Compound; Space group; Case; Method; Remark; Result; experiment
Ca1 Nb1 O3; Pnma; -; mBEEF; doubtful: it includes the strain energy of another functional's geometry; energy of formation -3.04 eV/atom; -
Se1 Te2 Zn3; Cc; -; DFT-r2SCAN; -; mean electron mass 0.11 m_e; -
Fe16 Pt15 Sb1; I4/mmm; -; PBEsol+DMFT; -; "largest lasting moment of a d shell in the paramagnet 2.661 μB; largest instantaneous moment of a d shell 2.865 μB"; -
As1 In1; P42/mnm; H_i (q = 0), 32-atom cell; AM05; -; calculated gap between filled and empty levels 0.000 eV; -
Al6P2AsSb3; P3m1; -; DFT-PBEsol; -; "lattice constant a 4.120 Å; lattice constant c 20.41 Å"; -
Fe2 P4 Sr1; I4/mmm; V_Sr (q = 0), 28-atom cell; DFT-r2SCAN; -; "mean outward shift of the defect site's first shell of neighbours -0.075 Å; largest shift of a host atom 0.082 Å"; -
MgHgO2; C2/c; (001) surface, 8.0 Å film; HISS; -; ionization energy 7.06 eV; -
In6P2As3Sb; P3m1; Sn substituting for P (site 1 of 2), 1 in 6; DFT (LDA); -; density of states within about 0.4 eV of the Fermi level 0.485 states/eV per atom; -
Cr2 Mo1 N4 Nb2 W3; I4mm; -; DFT-PBEsol; -; "density of states within about 0.4 eV of the Fermi level 0.499 states/eV per atom; spin polarisation near the Fermi level 21.91 %; largest spin moment on one atom 1.866 μB; energy of mixing from NbMo2CrN2 and NbW2CrN2 in the P4mm structure -4.470 meV/atom"; -
Ag1 K1 Se1; P4/nmm; Au_Ag, 1 in 8; DFT-r2SCAN; -; substitution energy 0.36 eV; -
Ba1 Br1 I1; P-62m; -; PET-OMat-S+D3(BJ) (machine-learned potential); -; "elastic constant C44 16.86 GPa; Poisson's ratio (Hill average) 0.290; longitudinal speed of sound in a polycrystal 2.976 km/s; transverse speed of sound in a polycrystal 1.620 km/s; elastic Debye temperature 161.7 K"; -
CaPd2Au4; I4/mmm; (101) surface, 12.7 Å film; r2SCAN-L; -; work function 4.82 eV; -
D022 TiAl3; -; Au_Ti, 1 in 9; DFT-r2SCAN; -; "lattice constant a 3.854 Å; lattice constant c 8.454 Å; mean distance from the doped site to its 12 nearest neighbours 2.849 Å; change in volume per atom 0.299 %"; -
As2 Cs3 Cu2 Rb1; Pm; -; DFT-r2SCAN; -; "lattice constant a 6.429 Å; lattice constant b 6.406 Å; lattice constant c 7.122 Å"; -
Np2 Rh9 Ta1; P-3m1; -; DFT-HSE06; -; "density of states within about 0.4 eV of the Fermi level 0.571 states/eV per atom; spin polarisation near the Fermi level 6.84 %; largest spin moment on one atom 2.873 μB"; -
Rh3 W1(1 0 0); I4/mmm; 9.5 Å film; DFT-PBEsol; -; work function 4.97 eV; -
Fe1 Ga2 Ir4 Zn1; P4/mmm; V_Zn (q = 0), 32-atom cell; DFT-r2SCAN; -; "density of states within about 0.4 eV of the Fermi level 0.275 states/eV per atom; spin polarisation near the Fermi level 16.80 %; net spin moment of the cell 16.92 μB; largest spin moment on one atom 3.409 μB"; -
chalcopyrite CuBSe2(1 1 0); -; 9.3 Å film; DFT-HSE06; -; ionization energy 5.81 eV; -
Na1 Po1 Se2; I41/amd; -; AM05; doubtful: it includes the strain energy of another functional's geometry; energy of formation -0.55 eV/atom; -
Br6 Ge1 Hg1 Tl2; R3; -; DD-RSH-CAM; -; "calculated widest gap near the Fermi level 1.548 eV; calculated gap between filled and empty levels 1.548 eV"; -
Be1 Cu1 Ga1 Se3; Cm; -; PBEsol+U; doubtful; hole mass (harmonic mean over directions) 0.761 m_e; -
Mg3 S1 Te4 Zn2; Cm; -; M06-SX; -; calculated band gap 1.69 eV; -
I1 Np1 O1; P4/nmm; -; rev-vdW-DF2; -; volume 23.9 Å³/atom; volume 25.14 Å³/atom (diffraction)
La3Cu; P4/mmm; (110) surface, 5.1 Å film; DFT-r2SCAN; -; density of states within about 0.2 eV of the Fermi level 1.247 states/eV per atom; -